Calculated properties

r²SCAN+rVV10 predicts that intermetallic Na4LiBi5 (#123) has a reflectance (450 nm) of 73 %, a reflectance (550 nm) of 72 %, a reflectance (633 nm) of 70 % and a reflectance (650 nm) of 69 %.
r2SCAN gives intermetallic WIr2Zn2 (#65) an absorption of a small sphere in water (400 to 700 nm) of 10 μm²/μm³ and an absorption of a small sphere in water (700 to 1350 nm) of 4.7 μm²/μm³.
r2SCAN gives the titanium platinum telluride Ti6PtTe2 (#189) an electrons per atom (filled shells, Ti 3d) of 3.0, a band centre from the Fermi level (filled shells, Ti 3d) of -1.66 eV, an electrons per atom (filled shells, Pt 5d) of 8.7, a band centre from the Fermi level (filled shells, Pt 5d) of -4.56 eV, an electrons per atom (filled shells, Te 5s) of 1.6 and a band centre from the Fermi level (filled shells, Te 5s) of -13.37 eV.
r²SCAN+rVV10 gives C18H10Cl2N2O4 (#14) a hole mass (along b) of 1.7 m_e and a hole mass (at 7° from the normal to the ab plane) of 35 m_e.
r2SCAN predicts that HfPt3Al (C2/m) has a mean Bader charge (Hf) of 1.94 e, a mean Bader charge (Pt) of -1.31 e and a mean Bader charge (Al) of 1.98 e.
r²SCAN+rVV10 gives ScTa2S6 (C2/m) a mean interband ε2 from 800 to 2500 nm of 2.0.
r2SCAN predicts that intermetallic TiTc4Al (#65) has a states at the Fermi level per eV per atom of its element (Ti 3d) of 0.29, a states at the Fermi level per eV per atom of its element (Tc 4d) of 0.42 and a states at the Fermi level per eV per atom of its element (Al 3p) of 0.12.
r2SCAN predicts that the calcium cobalt ruthenium germanide Ca2CoRu3Ge4 (#115) has a nearest neighbours (Co–Ge) of 2.39 Å, a nearest neighbours (Ru–Ge) of 2.39 Å and a nearest neighbours (Ca–Ge) of 3.22 Å.
r²SCAN+U shifted to the HSE06 gap gives the sodium cobalt gallium fluoride NaCoGaF6 (#163) an onset of direct absorption at 1 per μm of 7.56 eV, a calculated onset above band gap of 2.46 eV, an onset of direct absorption at 10 per μm of 8.67 eV, a direct absorption at 589 nm of 0.00 per μm and an efficiency of an ideal solar cell 0.5 μm thick by direct absorption of 0.0 %.
r²SCAN+rVV10 gives the potassium zirconium sulfide K2ZrS4 (#61) a formation energy of -1.52 eV per atom.
r2SCAN predicts that Nb6CP2 (#14) has a calculated band gap of 0.00 eV.
HSE06 predicts that C13H13N3OS (#4) has a calculated least direct gap of 3.02 eV and a calculated band gap with spin-orbit coupling of 2.99 eV.
r2SCAN gives ZrCuSiAs-type LaZnAsO (#129) a field gradient Vzz (La) of 9.31 ×10²¹ V/m², a field gradient's asymmetry (La) of 0.00, a quadrupole coupling size (La) of 46.4 MHz, a highest NQR line (La) of 9.94 MHz, a field gradient Vzz (Zn) of -0.75 ×10²¹ V/m² and a field gradient's asymmetry (Zn) of 0.00.
r2SCAN gives intermetallic Ti2MnRh3 (#65) a states at the Fermi level of 0.50 per eV per atom.
r²SCAN+U shifted to the HSE06 gap predicts that NaSmCoWO6 (#4) (remark: 4f levels left out) has an onset of direct absorption at 1 per μm of 3.75 eV, a calculated onset above band gap of 0.17 eV, an onset of direct absorption at 10 per μm of 4.16 eV, a direct absorption at 589 nm of 0.00 per μm and an efficiency of an ideal solar cell 0.5 μm thick by direct absorption of 0.6 %.
r2SCAN gives the lithium calcium palladium fluoride LiCaPdF6 (#102) a site moments (Pd) of 0.61 μB.
r2SCAN predicts that intermetallic YPt5Ga2 (#71) has an elastic constant (C11) of 211 GPa, an elastic constant (C12) of 153 GPa, an elastic constant (C13) of 129 GPa, an elastic constant (C22) of 316 GPa, an elastic constant (C23) of 165 GPa and an elastic constant (C33) of 226 GPa.
r2SCAN gives LaAuAsO (P4/nmm) an electrons per atom (filled shells, As 4s) of 1.7, a band centre from the Fermi level (filled shells, As 4s) of -11.03 eV, an electrons per atom (filled shells, As 4p) of 3.8, a band centre from the Fermi level (filled shells, As 4p) of -2.99 eV, an electrons per atom (filled shells, O 2p) of 4.7 and a band centre from the Fermi level (filled shells, O 2p) of -3.68 eV.
r2SCAN predicts that intermetallic Ca2Pd4AuGa3 (#115) has a states at the Fermi level of 0.36 per eV per atom.
r2SCAN gives intermetallic YIr2Sn2 (#129) a mean interband ε2 from 800 to 2500 nm of 34.
r²SCAN+rVV10 predicts that C7H10BrNO4S (#2) has a mean Bader basin volume (C) of 10.4 Å³, a mean Bader basin volume (H) of 4.8 Å³, a mean Bader basin volume (O) of 16.4 Å³, a mean Bader basin volume (N) of 13.0 Å³, a mean Bader basin volume (S) of 3.5 Å³ and a mean Bader basin volume (Br) of 36.0 Å³.
r²SCAN+U gives ahlfeldite (NiSeO3·2H2O) a volume of 9.5 Å³ per atom. Experimentally, NiSeO3·2H2O (P21/c) has a volume of 9.51 Å³/atom (diffraction).
r2SCAN gives Ca2AlVO6 (P21/c) an electron effective mass of 1.80 electron masses.
r2SCAN predicts that NdCo2As2 (I4/mmm) has a net moment without 4f moments of 1.86 μB per formula unit, a magnetisation without 4f moments of 0.26 T and a spin polarisation at Fermi level percent without 4f moments of 2.
r²SCAN shifted to the HSE06 gap predicts that Bi2Pd(SeO3)4 (#14) has an onset of direct absorption at 1 per μm of 3.96 eV, a calculated onset above band gap of 0.10 eV, an onset of direct absorption at 10 per μm of 4.91 eV, a direct absorption at 589 nm of 0.00 per μm and an efficiency of an ideal solar cell 0.5 μm thick by direct absorption of 0.1 %.
r2SCAN predicts that intermetallic Sr2Mg4Au3In (#115) has a states at the Fermi level per eV per atom of its element (Sr 4d) of 0.83, a states at the Fermi level per eV per atom of its element (Au 5d) of 0.052, a states at the Fermi level per eV per atom of its element (In 5s) of 0.063 and a states at the Fermi level per eV per atom of its element (In 5p) of 0.78.
r²SCAN+rVV10 predicts that Sn4AsTe2Se (P2/m) has a mean Bader charge (Sn) of 0.74 e, a mean Bader charge (As) of -0.81 e, a mean Bader charge (Te) of -0.65 e and a mean Bader charge (Se) of -0.87 e.
r²SCAN+rVV10 gives Ba2Zn2Sb2O (#194) a hole mass (in the ab plane) of 0.25 m_e and a hole mass (along c) of 0.87 m_e.
r2SCAN predicts that intermetallic Mg4PdAu3 (#166) has an electrons per atom (filled shells, Pd 4d) of 9.7, a band centre from the Fermi level (filled shells, Pd 4d) of -2.96 eV, an electrons per atom (filled shells, Au 5d) of 9.8 and a band centre from the Fermi level (filled shells, Au 5d) of -5.10 eV.
HSE06 gives the silver iridium fluoride AgIrF7 (#62) a calculated band gap of 1.56 eV.
r2SCAN predicts that intermetallic Ca3YRh8 (#160) has a field gradient Vzz (Y) of 0.00 ×10²¹ V/m².
r2SCAN gives Gd3Si2O6Cl5 (#12) an elastic constant (C44) of 15.2 GPa, an elastic constant (C55) of 39.5 GPa, an elastic constant (C66) of 17.3 GPa, an elastic constant (C15) of -2.0 GPa, an elastic constant (C25) of -2.5 GPa and an elastic constant (C35) of 0.3 GPa.